PET-OMat-S (machine-learned potential) run on monoclinic ordered Pt5In0.5Ga0.5 (space group #12) finished: volume = 16 Å3/atom
r2SCAN run on monoclinic ordered Ga0.5Al0.5As0.25Sb0.75 (space group #8) finished: volume = 27 Å3/atom
WC run on trigonal SbAuNiSn (space group #156) finished: volume = 20 Å3/atom
PET-OMAD-S (machine-learned potential) run on CsCl-type HgLu (space group #221) finished: volume = 23 Å3/atom; vs experiment: volume = 23.46 Å³/atom (diffraction)
HSE06 run on tetragonal ZnLiY4 (space group #123) finished: volume = 28 Å3/atom
PET-OMAD-S (machine-learned potential) run on monoclinic AlZn3Y2 (space group #8) finished: volume = 20 Å3/atom
HSE12 run on hexagonal GaW2C (space group #194), pressure: 4.5 GPa finished: volume = 13 Å3/atom
LDA run on monoclinic ordered Ga0.75Al0.25Sb0.5As0.5 (space group #6) finished: volume = 25 Å3/atom
HISS run on orthorhombic Au5Ni (space group #65) finished: volume = 16 Å3/atom
SevenNet-l3i5 (machine-learned potential) run on rhombohedral Zn3HgOTe3 (space group #160) finished: volume = 27 Å3/atom
rev-vdW-DF2 run on InGa4P5 (space group R3m) finished: volume = 22 Å3/atom
HSE06+D3 run on monoclinic Br2ICl (space group #12), -1.5% (001) biaxial strain finished: volume = 36 Å3/atom